Calculated properties

PET-OMat-S (machine-learned potential) run on Tl2In3P3S3 in Pm, No. 6 finished: volume = 28.5 Å³ per atom
HSE06+D3 run on HgPO2I in P21/m, No. 11 finished: volume = 21.2 Å³ per atom
MACE-MPA-0 (machine-learned potential) run on Pb4STe3 in C2/m, +1.5% uniaxial strain along [010] finished: volume = 33.4 Å³ per atom
DFT-PBEsol run on Zr2Pd2Ag2InAl in P-4m2, No. 115 finished: volume = 17.5 Å³ per atom
hybrid DFT (HSE06) run on Mg2CdZnSe2S2 in C2 finished: volume = 24.3 Å³ per atom
DFT (r2SCAN) run on Nb5Mo3 in P4/mmm, No. 123 finished: volume = 17.0 Å³ per atom
LC-ωPBE run on YTlSSe in P-6m2, No. 187, [0001] axis strained uniaxially by -1.2% finished: volume = 27.2 Å³ per atom
DFT-PBEsol run on In2Si2O7 in C2/m finished: volume = 12.0 Å³ per atom [experiment: volume 11.89 Å³/atom (300 K, diffraction)]
DFT-PBEsol run on Ba2MgF6 in I4/mmm, No. 139 finished: volume = 14.6 Å³ per atom
r²SCAN+SOC run on BaZnO2 in P3121, No. 152, [0001] axis strained uniaxially by -2.4% finished: volume = 16.6 Å³ per atom [experiment: unstrained BaZnO2 (P3121): volume 17.00 Å³/atom (diffraction)]
rVV10 run on NiGe in P4/nmm, No. 129, -4.5% (110) biaxial strain finished: volume = 13.0 Å³ per atom [experiment: unstrained NiGe (Pnma): volume 13.40 Å³/atom (diffraction)]
DFT-PBEsol run on CuAg in Pmmn, No. 59 finished: volume = 14.2 Å³ per atom
DFT-PBEsol run on SrPdCd in P-6m2, No. 187 finished: volume = 25.5 Å³ per atom
PET-MAD-S 1.6+D3(BJ) (machine-learned potential) run on antifluorite Na2Se finished: volume = 25.1 Å³ per atom [experiment: volume 26.31 Å³/atom (diffraction)]
SevenNet-0 (machine-learned potential) run on MgGa2Se4 in Cmcm, No. 63 finished: volume = 21.4 Å³ per atom
DFT-PBEsol run on ZrV4W in F-43m, No. 216, pressurized to 6 GPa finished: volume = 14.4 Å³ per atom
hybrid DFT (HSE06) run on delta-Cr finished: volume = 11.2 Å³ per atom [experiment: Cr (Im-3m): volume 11.99 Å³/atom (diffraction)]
DFT (r2SCAN) run on MgCdZn2Se2S2 in C2, No. 5, -2.25% (001) biaxial strain finished: volume = 22.8 Å³ per atom
DFT-PBEsol run on InAlPAs in R3m, No. 160, +0.5% (0001) biaxial strain finished: volume = 24.3 Å³ per atom
PET-OMat-S (machine-learned potential) run on AlB2PAs2 in Imm2, +2.4% uniaxial strain along [010] finished: volume = 16.3 Å³ per atom
DFT-PBEsol run on TiRhNi2 in I4/mmm, No. 139, pressurized to 4.5 GPa finished: volume = 12.0 Å³ per atom
MACE-MPA-0 (machine-learned potential) run on Ba2AlTaO6 in P4/mmm, No. 123 finished: volume = 13.4 Å³ per atom
MACE-MPA-0 (machine-learned potential) run on CsRbK2O4 in C2, No. 5 finished: volume = 23.2 Å³ per atom
DFT-PBEsol run on La2Pt4Zn3Ag in C222 finished: volume = 19.2 Å³ per atom